| formula | space group | system | method | remark | result | experimental value |
|---|---|---|---|---|---|---|
| Ir2ZnGa | P4/mmm | neutral Ga-on-Zn antisite, 32-atom cell | DFT (r2SCAN) | - | density of states within about 0.4 eV of the Fermi level 0.224 states/eV per atom | - |
| Zr7TiN8 | P4/mmm | - | SG4 | - | density of states within about 0.4 eV of the Fermi level 0.344 states/eV per atom | - |
| MgZr6N | P-1 | - | MS-PBEl | - | density of states within about 0.4 eV of the Fermi level 0.936 states/eV per atom | - |
| Hf3Zr3NbN7 | Cm | Cl_N center (site 5 of 7), 1 out of 21 | v2-sregTM | - | density of states within about 0.4 eV of the Fermi level 0.350 states/eV per atom | - |
| Fe3Ge | Fm-3m | - | MS2 | doubtful: the cells may be in different spin or electronic states, so their differences needn't come from the stated change | density of states within about 0.4 eV of the Fermi level 0.896 states/eV per atom; spin polarisation near the Fermi level -24.77 % | - |
| Co2FeAl | Fm-3m | - | HLE17 | - | density of states within about 0.4 eV of the Fermi level 0.281 states/eV per atom; spin polarisation near the Fermi level 12.97 %; largest spin moment on one atom 2.892 μB | CoFe0.5Al0.5 (Pm-3m): ordered moment 2.68 μB (film, 10 nm, for Fe, 300 K, XMCD sum rules) |
| Mg2La | P63/mmc | neutral Va_Mg center (site 1 of 2), 36-atom supercell | DFT (PBEsol) | - | density of states within about 0.4 eV of the Fermi level 1.070 states/eV per atom | - |
| Zr2Ga | I4/mcm | - | DFT (r2SCAN) | - | density of states within about 0.4 eV of the Fermi level 0.977 states/eV per atom; shear modulus (Hill average) 63.23 GPa; Young's modulus (Hill average) 159.6 GPa; elastic constant C11 170.0 GPa; elastic constant C12 78.07 GPa; elastic constant C13 79.39 GPa | - |
| Sb3AsTe3 | Pm | - | MS0 | - | density of states within about 0.4 eV of the Fermi level 0.185 states/eV per atom | - |
| ErIr2Si2 | I4/mmm | - | DFT (PBEsol) | - | density of states within about 0.4 eV of the Fermi level 1.165 states/eV per atom; spin polarisation near the Fermi level -74.33 %; largest spin moment on one atom 2.548 μB | ordered moment 8.76 μB (for Er, neutron diffraction and Mössbauer study) |
| La4Pd2Sn5 | C2/m | Y_La center (15-fold site), 1 out of 12 | r2SCAN+SOC | - | density of states within about 0.4 eV of the Fermi level 0.474 states/eV per atom | - |
| LaPt4Ag | F-43m | - | r2SCAN+D3(BJ)-ATM+SOC | - | density of states within about 0.4 eV of the Fermi level 0.567 states/eV per atom | - |